With r2SCAN meta-GGA, we obtain for tetragonal Ga₂Cu₂SeS₃ [I4/mmm] a density of states within about 0.4 eV of the Fermi energy of 0.369 states/eV per atom. With DFT (PBE), we obtain for a (111)-oriented surface of bcc Fe [Im3̄m] (4.9 Å slab) (remark: doubtful) a density of states within about 0.2 eV of the Fermi energy of 1.117 states/eV per atom. With TPSS, we obtain for In [Fm-3m] a calculated band gap E_g of 0.00 eV. As measured, In (I4/mmm) has a band gap of 0 eV (a metal, no gap). Calculations on a (110)-oriented surface of cubic TlAgTiMg [F4̄3m] (4.8 Å slab) with PET-OMat-S (machine-learned potential) yield a surface formation energy of 0.72 J/m^2. Calculations on monoclinic SnGeCSi₅ [Cm] with DFT (PBEsol) yield a density of states within about 0.4 eV of the Fermi energy of 0.171 states/eV per atom and an ω_max(Γ) of the simulation cell of 715.5 cm⁻¹. With RPBE+D3, we obtain for an atomically thin sheet of monoclinic InBi₂SbTe₆ [Pm] (2 layers thick) (remark: doubtful) an electron affinity (EA) of 4.81 eV. With DFT-LDA, we obtain for a S atom occupying a Te lattice site (STe) in cubic MnTe₂ [Pa3̄] (substitution level 1/16) a density of states within about 0.4 eV of the Fermi energy of 0.912 states/eV per atom, a near-E_F spin polarization of -75.77 %, a total spin moment per cell of 8.358 μ_B and a largest atomic spin magnetic moment of 1.471 μ_B. With EAM (force field), we obtain for L12 CuPt3 [Pm-3m] a VRH shear modulus G of 75.36 GPa, a Young's modulus E in the Hill approximation of 206.4 GPa, an alloy formation energy referenced to the Fm3̄m phases of copper and platinum of -185.8 meV per atom, an isotropic Poisson ratio (VRH) of 0.369, a polycrystalline P-wave velocity of 4.332 km/s and a transverse sound velocity v_t of the polycrystalline aggregate of 1.973 km/s. With HSE06@PBE, we obtain for tetragonal BiLaOSe₂ [P4/nmm] a calculated band gap E_g of 0.92 eV. With DFT (PBE), we obtain for a Li atom occupying a Pd lattice site (LiPd) (site 1 of 3) in trigonal NiPd₅ [P3̄m1] (substitution level 1/20) (remark: doubtful) a total spin moment per cell of 8.958 μ_B. With WC, we obtain for rhombohedral SnPb₄Se₄Te [R3m] a calculated direct gap E_g,dir of 0.198 eV. When SnPb4Se4Te (alloy, Fm-3m) is measured, the band gap is 0.14 eV (300 K, handbook value). With DFT (PBEsol), we obtain for a neutral Ag vacancy (VAg) (site 2 of 2) in monoclinic BiIn₂Ag₃O₆ [C2/m] (36-atom supercell, elemental reference states) an E_f of 1.00 eV. With DFT (PBE), we obtain for a Fe atom occupying a Ga lattice site (FeGa) in cubic GaIn₃As₄ [P4̄3m] (substitution level 1/4) (remark: doubtful: the moment doesn't fit the electron count, so bands are partly filled on this k-mesh) a calculated HOMO-LUMO gap of 0.000 eV. Calculations on monoclinic Ti₂Cl₃IBr₂ [Pm] with PBE+D3(BJ) yield a calculated band gap E_g of 0.00 eV. Calculations on orthorhombic NiCoFe [Imm2] with PET-OMat-S (machine-learned potential) yield a VRH shear modulus G of 69.34 GPa, a Young's modulus E in the Hill approximation of 183.0 GPa, an isotropic Poisson ratio (VRH) of 0.320, a polycrystalline P-wave velocity of 5.500 km/s, a transverse sound velocity v_t of the polycrystalline aggregate of 2.830 km/s and an elastic-constant Debye temperature T_D of 423.1 K. Experiment gives NiCoFe (alloy, Fm-3m) a shear modulus of 65 GPa (isotropic average from single-crystal sound velocities) and a Young's modulus of 174 GPa (isotropic average from single-crystal sound velocities). Experiment gives NiCoFe (Fm-3m) a Poisson's ratio of 0.35 (polycrystal). With PET-OMat-S (machine-learned potential), we obtain for a (110)-oriented surface of orthorhombic TiGeSi [F222] (8.5 Å slab) a surface formation energy of 1.80 J/m^2.